Simulation summary

crystal, symmetry, case, theory, result, expt.
Ga4CdMgO8, F-43m, -2% equibiaxial strain in (001), DFT (PBE), static dielectric constant 11.2, -
GaTlSeTe, Fmmm, [100] axis strained uniaxially by +2%, DFT (PBE), lattice constant a 6.875 Å; lattice constant b 11.79 Å; lattice constant c 12.02 Å; density 6.556 g/cm³; mean distance to the nearest neighbour 2.774 Å; shortest distance from Tl to its first shell of neighbours 3.438 Å, -
Ru2MoTi, P4/mmm, at the lattice parameters of TiTaRu2, DFT-LDA, density of states within about 0.2 eV of the Fermi level 0.904 states/eV per atom; mean Fermi velocity 3.294 10⁵ m/s, -
In4S3Te3, C2/m, -, optB88-vdW, density of states within about 0.2 eV of the Fermi level 0.169 states/eV per atom, -
Fe3CoB4, Pm, -1% uniaxial strain along [001], PET-OMat-S (machine-learned potential), "energy relative to the unstrained cell 0.703 meV/atom; uniaxial stress, positive in tension -2.778 GPa", -
GaInCu2O4, P-3m1, -, SevenNet-l3i5+D3(BJ) (machine-learned potential), formation energy -1.20 eV/atom, -
Au2AsPO8, C2, +1% equibiaxial strain in (001), DFT (PBE), lattice constant a 7.957 Å; lattice constant b 6.321 Å; lattice constant c 7.766 Å; density 5.396 g/cm³; mean distance to the nearest neighbour 1.707 Å; shortest distance from As to its first shell of neighbours 1.733 Å, -
InAl2Sb3, P1, "+4.5% uniaxial strain along [001], other dimensions held", r2SCAN meta-GGA, "hole mass (harmonic mean over directions) 0.124 m_e; energy relative to the unstrained cell 17.98 meV/atom; uniaxial stress, positive in tension 3.923 GPa", -
Hg2Mn3O5, I4/mmm, -, MACE-MPA-0 (machine-learned potential), elastic constant C11 129.1 GPa; elastic constant C12 23.89 GPa; elastic constant C13 12.58 GPa; elastic constant C33 35.66 GPa; elastic constant C44 13.73 GPa, -
Sc2YLaO6, P-6m2, -, PET-OMAD-S (machine-learned potential), volume 14.2 Å³/atom, -
γ-trigermanium tetranitride, -, -, DFT (PBEsol), lowest optical phonon at the zone centre (negative if imaginary) 149.0 cm⁻¹, -
zinc-blende HgSe, F-43m, -, DFT (PBEsol), longitudinal speed of sound in a polycrystal 2.965 km/s; transverse speed of sound in a polycrystal 1.341 km/s; elastic Debye temperature 146.6 K, "Debye temperature 151 K (from elastic constants, 10 MHz pulse-echo elastic constants)"